Computed values

We ran HSE06 on SrAu2Zn2 (I4/mmm) and found that its ΔEf is -0.50 eV atom⁻¹. We ran TM on CoCuAl (P21/m) (remark: doubtful: it includes the strain energy of another functional's geometry) and found that its ΔEf is -0.14 eV atom⁻¹. We ran MACE-MPA-0 (machine-learned potential) on Hf3NbAl2C2 (P3m1) and found that its ΔEf is -0.68 eV atom⁻¹. When ScAg3Zn2 (P63/mmc) is calculated with r²SCAN+D3(BJ)-ATM, the ΔEf is -0.15 eV atom⁻¹. We ran r2SCAN on In3Ga2As5 (C2) and found that its ΔEf is -0.41 eV atom⁻¹. We ran BEEF-vdW on Bi4P4Te3S (Pm) (remark: doubtful: it includes the strain energy of another functional's geometry) and found that its ΔEf is 0.07 eV atom⁻¹. When Al3GaGe2O10 (Pnn2) is calculated with LAK (remark: doubtful: it includes the strain energy of another functional's geometry), the ΔEf is -2.63 eV atom⁻¹. When RbSnInCl6 (P312) is calculated with r²SCAN+D3(BJ)+SOC (remark: doubtful: it includes the strain energy of another functional's geometry), the ΔEf is -1.55 eV atom⁻¹. We ran SevenNet-0 (machine-learned potential) on BaPdIn (P-62m) and found that its ΔEf is -0.62 eV atom⁻¹. We ran AM05 on SrCaTe4 (P4/nbm) (remark: doubtful: it includes the strain energy of another functional's geometry) and found that its ΔEf is -1.07 eV atom⁻¹. When Ta4CrMn (Amm2) is calculated with PBEsol, the ΔEf is -0.03 eV atom⁻¹. We ran HSE06 on Au4SnGeSb2 (Imma) and found that its ΔEf is 0.06 eV atom⁻¹. Measurements on RbSb (P212121) find a formation enthalpy of -100 kJ/mol (298.15 K, National Bureau of Standards selected value). When RbSb (P212121) is calculated with HSE06, the ΔEf is -0.49 eV atom⁻¹. We ran TM on Fe10CoNi (P-1) (remark: doubtful: it includes the strain energy of another functional's geometry) and found that its ΔEf is -0.01 eV atom⁻¹. When IrRhZnAl (P-43m) is calculated with MACE-MPA-0 (machine-learned potential), the ΔEf is -0.69 eV atom⁻¹. When ZrNbW4Cr2N4 (I4mm) is calculated with r2SCAN, the ΔEf is -0.56 eV atom⁻¹. When La2GeS5 (Pbam) is calculated with SevenNet-l3i5 (machine-learned potential), the ΔEf is -1.47 eV atom⁻¹. We ran r2SCAN on BaCaCuN (Cmcm) and found that its ΔEf is -0.47 eV atom⁻¹. We ran PBEsol on CdZn5O6 (Cm) and found that its ΔEf is -1.39 eV atom⁻¹. We ran PBEsol on Ti2IrSi2 (P4/mbm) and found that its ΔEf is -0.96 eV atom⁻¹. We ran PBEsol on Cr2Hf2C3 (C2/m) and found that its ΔEf is -0.62 eV atom⁻¹. When Sc3InGaN5 (Imm2) is calculated with r²SCAN+rVV10, the ΔEf is -1.36 eV atom⁻¹. When ZrNbSi (Pnma) is calculated with PET-OMAD-S (machine-learned potential), the ΔEf is -0.82 eV atom⁻¹. We ran PET-MAD-S 1.6 (machine-learned potential) on ZrV3C4 (R-3m) and found that its ΔEf is -0.64 eV atom⁻¹.